Crystal	Space group	Case	measured	Functional	Remark	Result
ordered Mo0.4W0.6C	No. 38	-	-	HSE06	-	computed band-gap energy 0.00 eV
W3Si4	I4/mmm	-	-	PBEsol	-	volume per atom 13.7 Å³/atom
Ta3CN2	No. 38	-	-	TM	doubtful: it includes the strain energy of another functional's geometry	E_form -0.95 eV per atom
MoNi3	Pmmm	-	-	HSE06	doubtful: it includes the strain energy of another functional's geometry	E_form 0.17 eV per atom
Sb3AlN3P	No. 156	-	-	MACE-MPA-0 (machine-learned potential)	without LO-TO splitting	top zone-centre optical mode 564 cm-1
ScNi4Cu	No. 216	-	-	HISS	-	lowest zone-center optical phonon frequency (negative if imaginary) 123.3 cm-1
ordered Hf0.75Zr0.25Se2	No. 164	pressure: 2 GPa	-	r²SCAN+rVV10	-	ΔV/V -5.179 %
Fe7Al2	No. 164	-	-	HSE06	without LO-TO splitting	top zone-centre optical mode 321 cm-1
LaCoSi3	No. 42	-	-	HSE06	-	DOS within ~0.4 eV of E_F 0.267 states/eV per atom; highest phonon frequency at q = 0 for the cell used in the calculation 373.5 cm-1
LaNiCuGa	No. 160	-	-	PBEsol	-	E_form -0.42 eV per atom
Ni4TiGe3	No. 229	-	-	r²SCAN+rVV10	-	computed band-gap energy 0.00 eV
VReP2	P-3m1	-	-	HSE06	-	DOS within ~0.4 eV of E_F 0.356 states/eV per atom; highest phonon frequency at q = 0 for the cell used in the calculation 462.4 cm-1
Mg4AlSn	No. 123	-	-	LDA	-	DOS within ~0.2 eV of E_F 0.340 states/eV per atom
monoclinic Ga2S3	-	pressure: 8 GPa	Ga2S3 (Cc) at ambient pressure: highest zone-centre phonon = 411 cm⁻¹ (powder, infrared spectroscopy)	PBEsol	without LO-TO splitting	top zone-centre optical mode 421 cm-1
KNaZn2P2	P4mm	-	-	B3PW91	-	volume per atom 21.6 Å³/atom
SrAlGaPo4	No. 23	-	-	HSE06	-	density 6.738 g/cm^3; average nearest-neighbor distance 2.855 angstrom; a 6.879 angstrom; unit-cell parameter b 8.528 angstrom; unit-cell edge length c 8.572 angstrom; average Sr-site bond length (8 nearest neighbors) 3.591 angstrom